DFT results

Q: What does GGA-PBEsol give for Ba1 Hf1 O6 Pb1 Sr1 [F-43m, #216]?
A: The volume is 14.7 Å^3/atom.

Q: What does PET-MAD-S 1.6 (machine-learned potential) give for H1 Sc1 Te3 Zn2 [P-6m2, #187]?
A: The volume is 20.8 Å^3/atom.

Task: estimate the GGA-PBEsol result for Cl4 Cu1 Fe1 [Cmmm, #65].
Answer: volume 20.0 Å^3/atom

Q: What does PET-OMat-S (machine-learned potential) give for C1 N1 Nb1 Ta1 [P3m1, #156]?
A: The volume is 11.5 Å^3/atom.

Task: estimate the GGA-PBEsol result for Al1 Co8 Ta3 [C2/m, #12] (pressure: 3 GPa).
Answer: volume 11.7 Å^3/atom

Q: What does SCAN give for hcp Y [P63/mmc]?
A: The volume is 33.2 Å^3/atom.
Measurements on it find a volume of 33.01 Å³/atom (diffraction).

Task: estimate the PBE+D3(BJ) result for BiInTa2Se8 [P2] (at 1 GPa).
Answer: volume 24.1 Å^3/atom

Task: estimate the vdW-DF-cx result for ordered Sc0.5Al0.5N [R-3m, #166] (under biaxial strain of +1% in the (11-20) plane).
Answer: volume 10.0 Å^3/atom

Q: What does GGA-PBE give for Al1 Ga2 In1 O6 [Cm, #8] (-2% strain applied along the [100] axis)?
A: The volume is 11.4 Å^3/atom.

Q: What does GGA-PBEsol give for C2 Ge2 Si3 Sn1 [Amm2, #38]?
A: The volume is 16.3 Å^3/atom.

Task: estimate the GGA-PBE result for Cr1 N3 Ti1 Zr1 [Imm2, #44] (under biaxial strain of -2% in the (001) plane).
Answer: volume 10.1 Å^3/atom

Task: estimate the RPBE+SOC result for cubic TiC.
Answer: volume 10.4 Å^3/atom
In the lab, it shows a volume of 10.13 Å³/atom (diffraction).

Task: estimate the r²SCAN result for TiVSi4 [P2/c] (-2% uniaxial strain along [100]).
Answer: volume 13.1 Å^3/atom

Task: estimate the PET-OMAD-S (machine-learned potential) result for diamond cubic Si [Fd-3m].
Answer: volume 20.1 Å^3/atom
In experiments on it, the volume is 20.02 Å³/atom (300 K, diffraction).

Task: estimate the PET-OMat-S (machine-learned potential) result for C5 Ti4 W1 [R-3m, #166].
Answer: volume 10.2 Å^3/atom

Task: estimate the LDA result for Ca1 O6 Sr1 Ti1 Zr1 [P-42c, #112] (-1% strain applied along the [001] axis).
Answer: volume 12.0 Å^3/atom

Q: What does GGA-PBE give for CoNiSSe [P-6m2]?
A: The volume is 14.0 Å^3/atom.

Task: estimate the GGA-PBEsol result for ordered Mg0.4Zn0.6O [R3m, #160] (under biaxial strain of +0.8% in the (0001) plane).
Answer: volume 11.9 Å^3/atom

Q: What does GGA-PBEsol give for Al2AsSb [R3m]?
A: The volume is 25.9 Å^3/atom.

Q: What does GGA-PBEsol give for Ga2 Ge1 O7 Si1 [Cm, #8]?
A: The volume is 11.0 Å^3/atom.

Task: estimate the rigid-ion Morse (force field) result for Ba1 O6 Sr1 Ti2 [Amm2, #38] (remark: doubtful).
Answer: volume 12.4 Å^3/atom

Task: estimate the GGA-PBE result for Nb1 O4 W1 [Pmn2_1, #31].
Answer: volume 11.6 Å^3/atom

Task: estimate the GGA-PBEsol result for delta-WN [P-6m2] (-0.8% biaxial strain in the (0001) plane).
Answer: volume 10.0 Å^3/atom
When unstrained WN (P-6m2) is measured, the volume is 10.23 Å³/atom (diffraction).

Q: What does WC give for CdZn2P2 [P-42m]?
A: The volume is 19.3 Å^3/atom.

Task: estimate the GFN1-xTB (tight binding) result for Si2 Sn1 [Fm-3m, #225].
Answer: volume 21.8 Å^3/atom

Task: estimate the r²SCAN result for ZnHgSSe [Pmm2] (+1.5% biaxial strain in the (001) plane).
Answer: volume 24.5 Å^3/atom

Q: What does PW91 give for CsCl-type MgAu?
A: The volume is 17.8 Å^3/atom.
Measurements on it find a volume of 17.31 Å³/atom (diffraction).

Q: What does optB88-vdW give for Mo3 Nb1 [Cmmm, #65]?
A: The volume is 16.3 Å^3/atom.

Q: What does SevenNet-l3i5 (machine-learned potential) give for Lu1 O3 Sc1 [P3m1, #156]?
A: The volume is 12.0 Å^3/atom.

Q: What does GFN1-xTB (tight binding) give for ordered Sn0.125Ge0.625Si0.25 [P3m1, #156]?
A: The volume is 24.5 Å^3/atom.

Task: estimate the GGA-PBEsol result for Al1 La2 S6 Sc1 [P4/mmm, #123].
Answer: volume 21.1 Å^3/atom

Q: What does optB88-vdW give for Ga1 Ir1 Li2 [F-43m, #216]?
A: The volume is 13.6 Å^3/atom.
As measured, Ga1 Ir1 Li2 (Fm-3m) has a volume of 13.77 Å³/atom (diffraction).